With r2SCAN, we obtain for O'3-NaNiO2 (space group C2/m) (+1.5% biaxial strain in the (001) plane) a mean atomic volume of 9.9 Å³/atom. Measurements on unstrained NaNiO2 (C2/m) find a volume of 9.98 Å³/atom (diffraction). Calculations on Ge2Pd5Y (space group Immm) with PBEsol yield a mean atomic volume of 16.6 Å³/atom. Calculations on BrCsF2 (space group R-3m) with MGGAC yield an electron band mass of 1.25 m0. With rev-vdW-DF2, we obtain for AlGaS3 (space group R3m) a theoretical lowest direct band-gap energy E_dir of 1.120 eV. Calculations on LuScTa2O8 (space group P2) (+1.5% biaxial strain in the (100) plane) with LAK yield an orientationally averaged effective hole mass (harmonic average) of 2.358 m0. Calculations on N3Sc2Ti (space group I4/mmm) with r2SCAN yield a N(E) within ~0.4 eV of EF of 0.234 states/eV per atom. With LDA, we obtain for WCo2Al3 (space group P4/mmm) a N(E) within ~0.2 eV of EF of 0.536 states/eV per atom. Calculations on Au2Bi2SbSn (space group Cm) with PET-MAD-S 1.6 (machine-learned potential) (remark: doubtful: it relaxed to a cell whose proportions differ from the given one's by over 8%) yield a formation energy from the elements of 0.02 eV atom⁻¹. With PBEsol, we obtain for Hg2Sb2Zn (space group P3m1) (-0.5% (0001) biaxial strain) a N(E) within ~0.2 eV of EF of 0.400 states/eV per atom, an energy relative to the unstrained structure of 0.379 meV per atom and an avg. in-plane stress (+ = tension) of -0.406 GPa. Calculations on AlNaSe2 (space group I-42d) (uniaxial strain ∥ [110]: -0.8%) with PBEsol yield an orientationally averaged effective hole mass (harmonic average) of 0.551 m0, an energy relative to the unstrained structure of 0.008 meV per atom and a uniaxial stress (tension positive) of -0.019 GPa. Calculations on CdPd4Sb3Sr2 (space group P-4m2) with vdW-DF-cx (remark: doubtful) yield a N(E) within ~0.2 eV of EF of 0.430 states/eV per atom. Calculations on purple plague (AuAl2) (-2% (111) biaxial strain) with HSEsol yield a theoretical band gap of 0.00 eV. As measured, unstrained AuAl2 (Fm-3m) has a band gap of 0 eV (a metal, no gap).